formula	space group	system	method	remark	result	experimental value
rock-salt ZrN	Fm-3m, No. 225	-	optB88-vdW	-	volume per atom 12.1 Å3/atom	volume 11.99 Å³/atom (diffraction)
B1 SrTe	-	+0.8% biaxial strain in the (001) plane	MACE-MPA-0 (machine-learned potential)	-	lowest q = 0 optical phonon frequency ν_opt (minus sign if imaginary) 103.0 cm^-1	-
PbSnSeTe	P4/mmm, No. 123	-1.5% uniaxial strain along [100]	r2SCAN	-	energy relative to the unstrained structure 1.248 meV/atom; uniaxial stress (tension positive) -0.837 GPa	-
FeRhPtAl	Pmmm, No. 47	-	PET-OMat-S (machine-learned potential)	-	lowest q = 0 optical phonon frequency ν_opt (minus sign if imaginary) 93.37 cm^-1	-
AlB3N4	P-6m2, No. 187	-	LDA	doubtful: it includes the strain energy of another functional's geometry	formation enthalpy -0.77 eV/atom	-
h-BN	P63/mmc, No. 194	-	rev-vdW-DF2	-	G_VRH 92.93 GPa; E_VRH 227.8 GPa; structural energy difference relative to the P-6m2 form 2.36 meV/atom; Poisson's ratio (Voigt–Reuss–Hill average) 0.226	Young's modulus 33.78 GPa (hexagonal, ceramic, 298 K, hot-pressed, perpendicular to pressing), Poisson's ratio 0.23 (hexagonal); BN (cubic, F-43m): shear modulus 409 GPa (isotropic average)
VNbC2	P-6m2, No. 187	-4.5% biaxial strain in the (0001) plane	PBE	-	density of electronic states g(E) within roughly 0.2 eV on either side of the Fermi level 0.808 states/eV per atom; avg. Fermi velocity vF 3.001 10⁵ m/s; spin polarization P close to the Fermi level -2.40 %; largest local spin magnetic moment μ_spin 0.334 Bohr magnetons; energy relative to the unstrained structure 85.39 meV/atom; mean in-plane stress (negative in compression) -29.45 GPa	-
Mg2ZnO3	I4/mmm, No. 139	+0.8% uniaxial strain along [100]	LDA	-	energy relative to the unstrained structure 0.541 meV/atom; uniaxial stress (tension positive) 2.348 GPa	-
CuAu-ordered Ga2PAs	-	-	rSCAN	doubtful: it includes the strain energy of another functional's geometry	formation enthalpy -0.48 eV/atom	-
MoN	P63/mmc, No. 194	+0.8% biaxial strain in the (0001) plane	PBEsol	-	volume per atom 9.9 Å3/atom	unstrained MoN (P63mc): volume 10.01 Å³/atom (diffraction)
Zr6NiZn	Pm-3, No. 200	+1.6% uniaxial strain along [111]	PBEsol	-	density of electronic states g(E) within roughly 0.2 eV on either side of the Fermi level 1.279 states/eV per atom; energy relative to the unstrained structure 0.633 meV/atom; uniaxial stress (tension positive) 0.774 GPa	-
Cs4Fe3CoF12	R-3m, No. 166	-	r2SCAN	-	calculated band gap on the k-point mesh, which may exceed the true gap (0 if below 0.1 eV) 0.00 eV	-